Computed values

[LDA] Cu2HfP2 in P-3m1, (0001) surface, 18.3 Å film: workfunction = 4.8 eV
[GGA-PBE] Cu (copper), (0001) thin film, about 8 Å thick, with palladium in place of the outermost copper: workfunction = 5.2 eV
[PBE+D3] β-strontium disilicide (110) surface, 7.8 Å thick film: workfunction = 3.4 eV
[GGA-PBEsol] MnP-type PdSi in Pnma, (001) surface, 18.3 Å film: workfunction = 4.6 eV
[r²SCAN+rVV10] CuAu-type NaBi (110) surface, 9.6 Å thick film: workfunction = 3.0 eV
[GGA-PBEsol] δ′-Ti2N in I41/amd, (101) surface, 11.2 Å film: workfunction = 2.9 eV
[LDA] B2 NiAl in Pm-3m, (110) surface, 10.1 Å film: workfunction = 4.9 eV [measured: work function = 4.81 eV (CsCl structure (B2), (110) face, photoemission low-energy cutoff)]
[GGA-PBE] TaS2 (tantalum disulfide), atomically thin sheet: workfunction = 5.9 eV